According to PBE, LuFeGe (space group Pnma, orthorhombic) has a V/N of 17 Å³/atom. According to r2SCAN, rocksalt zirconium monophosphide (at p = 7.5 GPa) has a V/N of 18 Å³/atom. When ZrP (Fm-3m) at ambient pressure is measured, the volume is 18.30 Å³/atom (diffraction). According to B3PW91, Ge2SSe (space group Pmmn, orthorhombic) (remark: doubtful: the step to a band edge, which was taken from another method's bands, may not hold here) has a calculated minimum direct band gap of 1.136 eV. Experiment gives Ge2SSe (alloy, Pnma) a smallest direct gap of 1.38 eV (polarised absorption and photoreflectance). At the MACE-MPA-0 (machine-learned potential) level, Li2SbOF5 (space group P31, trigonal) (+0.8% biaxial strain parallel to (0001)) shows an E(ε) − E(0) of 0.357 meV atom⁻¹ and an average in-plane stress (tensile positive) of 0.592 GPa. At the rev-vdW-DF2 level, MoSnS2Te2 (space group P-6m2, hexagonal) (at p = 1.5 GPa) shows a volume strain εV of -3.379 %. According to PBE, NaLaRu2O6 (space group Amm2, orthorhombic) (+2% biaxial strain parallel to (001)) has a cell length a of 7.553 angstrom, a lattice parameter b of 3.296 angstrom, a lattice constant c of 9.798 angstrom, a ρ_calc of 6.263 g/cm3, an average nearest-neighbor distance ⟨dNN⟩ of 2.102 angstrom and a shortest O–X distance (X in the first shell) of 1.884 angstrom. According to r2SCAN, lead(II) titanate (space group P4mm, tetragonal) (+3.6% biaxial strain parallel to (001)) has a V/N of 13 Å³/atom. Measurements on unstrained PbTiO3 (P4mm) find a volume of 12.63 Å³/atom (diffraction). At the LDA level, yttrium monoaluminate (space group R32, rhombohedral) (remark: doubtful: it includes the strain energy of another functional's geometry) shows a formation energy per atom of -3.4 eV atom⁻¹. In experiments on YAlO3 (perovskite, Pnma), the formation enthalpy is -1813.4 kJ/mol, or -3.7589 eV/atom (298 K). According to r2SCAN, InCu7O4 (space group C2/m, monoclinic) has a bulk modulus K of 91 GPa. According to r2SCAN, HfTiZr2O8 (space group P-1, triclinic) has a cell length a of 4.801 angstrom, a lattice parameter b of 5.730 angstrom, a lattice constant c of 5.732 angstrom, a ρ_calc of 6.124 g/cm3, an average nearest-neighbor distance ⟨dNN⟩ of 2.017 angstrom and a shortest O–X distance (X in the first shell) of 1.974 angstrom. According to SevenNet-0 (machine-learned potential), GeGa2Se2Te2 (space group I-4m2) has a formation energy per atom of -0.1 eV atom⁻¹. According to GFN1-xTB (tight binding), Al5P3As2 (space group I-4m2, tetragonal) (remark: without LO-TO splitting) has an ω_max(Γ) of 425 cm⁻¹. At the PBE+U level, Gd3Ir7Au2 (space group R-3m, rhombohedral) shows a formation energy per atom of -0.5 eV atom⁻¹. According to RPBE, niobium(III) nitride (space group Fm-3m, cubic) has a formation energy per atom of -0.8 eV atom⁻¹. Experiment gives NbN (phase not stated) a formation enthalpy of -59 kcal/mol (298 K). At the MACE-MPA-0+D3(BJ) (machine-learned potential) level, K3GaSe3 (space group P21/c) (-3% biaxial strain in the (010) plane) shows a V/N of 29 Å³/atom. At the PBE level, KMnP (space group P4/nmm) (-3% biaxial strain in the (001) plane) (remark: not the ground state) shows a strain component in the direction normal to (001) of 2.585 %. According to MACE-MPA-0 (machine-learned potential), Zn2Mn3O5 (space group I4/mmm) has a bulk modulus K of 165 GPa. At the r2SCAN level, NiInSn2 (space group P-6m2, hexagonal) (lattice fixed to that of AuInSn2) shows an average nearest-neighbor distance ⟨dNN⟩ of 2.778 angstrom and an average nearest-neighbor distance at the 8-coordinate Ni site of 2.744 angstrom. At the PBE+D3(BJ) level, MoReS4 (space group Pm, monoclinic) (+2% biaxial strain parallel to (001)) shows a V/N of 17 Å³/atom. At the TPSS level, Ti2Sn (space group P63/mmc, hexagonal) (+1% biaxial strain parallel to (0001)) (remark: doubtful) shows a density of electronic states g(E) within roughly 0.2 eV on either side of the Fermi level of 0.585 states/eV per atom. At the rigid-ion Morse (force field) level, BaCaTi2O6 (space group Imm2, orthorhombic) (+2% biaxial strain parallel to (100)) (remark: doubtful) shows an E(ε) − E(0) of 10.27 meV atom⁻¹ and an average in-plane stress (tensile positive) of 6.561 GPa. According to PBE, NdCo4B (space group P6/mmm, hexagonal) has a V/N of 13 Å³/atom. In experiments on it, the volume is 12.84 Å³/atom (diffraction). According to LDA, CaF2-type nickel disilicide has a lowest zone-center optical phonon frequency (negative if imaginary) of 314.9 cm⁻¹. At the PBEsol level, Sc2O3 (space group P-3m1) shows a lowest zone-center optical phonon frequency (negative if imaginary) of 186.9 cm⁻¹, an ε∞ (isotropic average) of 5.195, a n_avg (long-wavelength limit, mean over directions) of 2.279 and a birefringence (ne − no) of -0.107. As measured, Sc2O3 (Ia-3) has an electronic permittivity of 3.96 (square of refractive index) and a refractive index of 1.994 (at 589 nm).